First-principles data

| Formula | Space group | System | Functional | Remark | Result | lab value |
|---|---|---|---|---|---|---|
| hexagonal Sc<sub>2</sub>GaAlO<sub>6</sub> | P-6m2 | - | optB88-vdW | - | computed direct band gap 3.439 eV | - |
| tetragonal ScZnAlC<sub>2</sub> | P-4m2 | - | HSE | - | computed direct band gap 1.464 eV | - |
| hexagonal HfWN<sub>2</sub> | P-6 | -2.25% biaxial strain in the (0001) plane, other dimensions held | GGA-PBE | - | average DOS within approximately ±0.4 eV of the Fermi level 0.144 states/eV per atom; E(ε) − E(0) 26.98 meV/atom; mean in-plane stress σ<sub>∥</sub> (positive = tensile) -17.10 GPa | - |
| orthorhombic BiSbTe<sub>3</sub> | Pmc2<sub>1</sub> | +1.6% biaxial strain in the (001) plane | PBE+D3(BJ) | - | mean atomic volume 32.9 A^3/atom | - |
| orthorhombic Pb<sub>3</sub>TiZr<sub>2</sub>O<sub>9</sub> | Cmmm | at 12 GPa | GGA-PBEsol | - | mean atomic volume 12.7 A^3/atom | - |
| orthorhombic Cd<sub>2</sub>Mg<sub>2</sub>S<sub>3</sub>Te | Pmmm | at 4 GPa | r²SCAN+D4 | - | mean atomic volume 20.1 A^3/atom | - |
| monoclinic Nb<sub>2</sub>CrSe<sub>4</sub> | C2/m | +2% uniaxial strain along [100] | GGA-PBEsol | doubtful | mean atomic volume 18.1 A^3/atom | unstrained Nb2CrSe4 (C2/m): volume 19.17 Å³/atom (diffraction) |
| trigonal Ga<sub>3</sub>P<sub>2</sub>As | P3m1 | - | r²SCAN+rVV10 | - | C<sub>33</sub> 175.7 GPa; C<sub>44</sub> 47.91 GPa; Poisson's ratio from the Hill-averaged bulk and shear moduli 0.236; Vickers hardness (empirical model) 8.215 GPa; longitudinal wave velocity of the polycrystalline aggregate 5.858 km s⁻¹; transverse elastic wave velocity in the polycrystal 3.444 km s⁻¹ | - |
| orthorhombic In<sub>2</sub>GaP<sub>3</sub> | Imm2 | - | PBE0@PBE | - | computed band gap E<sub>g</sub> 2.27 eV | - |
| rhombohedral Si<sub>5</sub>CGe<sub>4</sub> | R3m | +3% uniaxial strain along [1-100], other dimensions held | GFN1-xTB (tight binding) | - | average DOS within approximately ±0.2 eV of the Fermi level 0.042 states/eV per atom | - |
| monoclinic ScYSi<sub>2</sub>O<sub>7</sub> | C2 | on the lattice of ScInSi2O7 | r²SCAN | without LO-TO splitting | maximum zone-center phonon frequency (no LO-TO splitting) 1090 cm^-1 | - |
| tetragonal MoReS<sub>6</sub> | P4/m | at 2 GPa | RPBE+SOC | - | average DOS within approximately ±0.2 eV of the Fermi level 0.351 states/eV per atom | - |